First-principles data

When SrCuMgGaS4 (space group P31, no. 144) is calculated with HSE06, the calculated band gap is 3.13 eV.
We ran r2SCAN on HfPt5Ga (space group P4/mmm) and found that its magnetic moment is 0.00 μB/atom.
When VSe (space group P63/mmc, no. 194) (no spin) is calculated with r2SCAN, the volume is 15.6 Å³/atom. As measured, VSe (P63/mmc) has a volume of 16.59 Å³/atom (diffraction).
When BaOsO3 (space group Pm-3m, no. 221) is calculated with PBEsol, the density is 9.85 g/cm³ and the states at Fermi level is 0.66 per eV per atom.
When Sc3Mg2Zr2Nb4Al9 (space group R3m) is calculated with r2SCAN, the formation energy is -0.39 eV/atom.
We ran r2SCAN on Zr3Te2 (space group I4/mmm, no. 139) and found that its magnetic moment is 0.00 μB/atom.
When Rb6Al3H4F11 (space group Pmmm, no. 47) is calculated with derived from HSE06, and from the study of self-trapping (r²SCAN, with the carrier's self-interaction removed), with any spin-orbit correction, the calculated band gap, with any spin-orbit shift, less the depth of the self-trapped hole's level is 1.64 eV.
We ran r2SCAN on BeAl2SiAs4 (space group I-4, no. 82) and found that its electronic permittivity by r2SCAN is 8.99.
When the (10-12) surface of YHgHf2N2 (space group P63/mmc) is calculated with r2SCAN, the surface energy is 1.72 J/m2.
We ran r2SCAN on NaLiBe3O4 (space group C2/m, no. 12) and found that its volume is 9.0 Å³/atom.
We ran HSE06 on Ti2Tc2O11 (space group R-3m, no. 166) and found that its calculated band gap is 3.21 eV.
When KPb7Mo8O32 (space group P-4, no. 81) is calculated with r2SCAN, the density is 6.44 g/cm³, the energy above competing phases is 19 meV/atom, the cohesive energy is 5.23 eV/atom and the states at Fermi level is 0.18 per eV per atom.
When the CsThCuPo3 (10-1) surface (space group P21/m, no. 11) is calculated with r²SCAN+rVV10, the surface energy is 0.28 J/m2.
When P3N3F6 (space group Pnma, no. 62) is calculated with r²SCAN+rVV10, the volume is 13.8 Å³/atom. In the lab, it shows a volume of 15.15 Å³/atom (193 K, diffraction).
When AgPdTe4 (space group P-3m1, no. 164) is calculated with optB86b-vdW, the magnetic moment is 0.00 μB/atom.
When Na3SiTe3 (space group P21/c, no. 14) is calculated with r²SCAN+rVV10, the bulk modulus is 21 GPa.